Calculated properties

Sc4FeRh3 in I4/mmm
functional: r²SCAN
energy of formation: -0.78 eV/atom

Li₂TeCl₆ in P-31m, freestanding sheet, 1 layer
functional: r2SCAN+D3(BJ)
electron affinity: 4.32 eV

Ca₂MgAsSb (100) in Cmc2₁, 8.8 Å film
functional: HSE
ionization energy: 4.06 eV

ScSe in P63/mmc, S substituting for Se (site 1 of 2), 1 in 16
functional: DFT-LDA
substitution energy: -1.00 eV

lanthanum nickel aluminum phosphide La₂Ni₄AlP₃ in P-4m2, neutral P vacancy (VP) (4-fold site), 30-atom cell, from the pure elements
functional: PET-OMAD-S (machine-learned potential)
defect formation energy: 2.97 eV

ordered Ta₀.₆Nb₀.₄N in P-6m2
functional: PET-MAD-S 1.6 (machine-learned potential)
shear modulus (Hill average): 217.8 GPa
Young's modulus (Hill average): 516.8 GPa
elastic constant C11: 540.2 GPa
elastic constant C12: 142.7 GPa
elastic constant C13: 100.7 GPa
elastic constant C33: 713.1 GPa

beryllium zinc sulfide BeZnS₂ in I-42d, (110) facet, 3.6 Å film
functional: GGA-PBEsol
ionization energy: 6.55 eV

palladium gold telluride Pd₃AuTe₈ in C2/m, Au-site As (AsAu), 1 in 4
functional: r²SCAN
lattice constant a: 10.48 Å
lattice constant b: 8.181 Å
lattice constant c: 8.811 Å
mean distance from the doped site to its 6 nearest neighbours: 2.863 Å
change in volume per atom: -0.090 %

intermetallic Mg₅Sc₃ in Cmmm, Sc-site Nb (NbSc) (14-fold site), 1 in 12
functional: optPBE-vdW
density of states within about 0.4 eV of the Fermi level: 0.877 states/eV per atom

Pt2PdGe4 in R-3m, (11-20) surface, 6.0 Å film
functional: PET-MAD-S 1.6 (machine-learned potential)
surface energy: 1.03 J/m2

In2Ga2PSb3 in P3m1, (11-20) surface, 4.3 Å film
functional: GGA-PBEsol
ionization energy: 5.20 eV

intermetallic SrIn₂Bi (100) in Pmmn, 4.9 Å film
functional: GGA-PBEsol
density of states within about 0.2 eV of the Fermi level: 0.420 states/eV per atom

intermetallic RuIr₄ (110) in I4/m, 8.5 Å film
functional: MACE-MPA-0 (machine-learned potential)
surface energy: 3.10 J/m2

barium nickel tin germanide BaNiSnGe₂ in I4mm
functional: GGA-PBEsol
remark: without LO-TO splitting
top optical phonon: 207 cm-1

intermetallic NiAu₆Cu₅ in Immm
functional: GGA-PBEsol
volume: 14.1 Å³/atom

Ga7P3As2Sb2 in Cm, neutral P vacancy (site 2 of 3), 42-atom cell
functional: r²SCAN
mean outward shift of the defect site's first shell of neighbours: -0.562 Å
largest shift of a host atom: 2.305 Å

intermetallic TiCo₅Al₄ in P4/mmm
functional: GGA-PBEsol
volume: 11.6 Å³/atom

RbPdF6, (11-20) film, about 8 Å thick (on the ordered crystal's own axes), with Br for the outermost F
functional: WC
remark: doubtful: the average over energy may be far from the value at the Fermi level itself, and can even change the other way
density of states within about 0.2 eV of the Fermi level: 0.685 states/eV per atom

ordered In₀.₅Al₀.₅P₀.₅Sb₀.₅ in Pmm2, neutral In vacancy (VIn) (site 1 of 3), 24-atom cell, from the pure elements
functional: r2SCAN+rVV10
remark: doubtful: it includes the strain energy of another functional's geometry
defect formation energy: 1.73 eV

InGa2As2Sb in I-4m2, (100) surface, 4.2 Å film
functional: r²SCAN
theoretical band gap: 1.09 eV

intermetallic Zr₂Co₂Al (010) in Immm, 13.0 Å film
functional: r²SCAN
work function: 4.17 eV

chromium sulfide CrS₂ in R3m, freestanding sheet, 2 layers
functional: HSE06+D3
ionization energy: 6.23 eV

Ga₆PAs₂Sb₃ in Cm, neutral antisite P on the Ga sublattice (PGa) (next to 2 As and 2 Sb), 36-atom cell, from the pure elements
functional: GGA-PBEsol
remark: doubtful
defect formation energy: 1.76 eV

UBC (100) in Cmcm, 3.6 Å film
functional: SG4
density of states within about 0.2 eV of the Fermi level: 1.690 states/eV per atom

orthorhombic CoSe₂ (010), 17.2 Å film
functional: r²SCAN
work function: 5.25 eV

intermetallic IrAu₈ in I4/mmm, Au-site Cu (CuAu) (next to 11 Au and 1 Ir), 4.17% Cu
functional: GGA-PBEsol
density of states within about 0.4 eV of the Fermi level: 0.550 states/eV per atom

SnSi₆C in Cm
functional: PET-OMat-S (machine-learned potential)
bulk modulus: 90 GPa

ordered Zr₀.₅Ti₀.₅VSi₄ in P1, neutral vanadium vacancy (Vac(V)) (10-fold site), 36-atom cell
functional: r²SCAN
density of states within about 0.4 eV of the Fermi level: 0.374 states/eV per atom

Nb2W2STe7 in P3m1, neutral Nb-on-W antisite (next to 3 S and 3 Te), 36-atom cell
functional: rVV10
density of states within about 0.4 eV of the Fermi level: 0.606 states/eV per atom

RaGaAs in P3m1, neutral As-on-Ga antisite, 27-atom cell, from the pure elements
functional: r²SCAN
remark: doubtful
defect formation energy: 0.10 eV

Sn₂Ge₅C in Pm
functional: N12
volume: 22.4 Å³/atom

SnSSe (001) in F-43m, 10.6 Å film
functional: HISS
theoretical band gap: 1.47 eV
expt.: SnSSe (alloy, P-3m1): band gap = 1.59 eV (nanostructure, diffuse reflectance)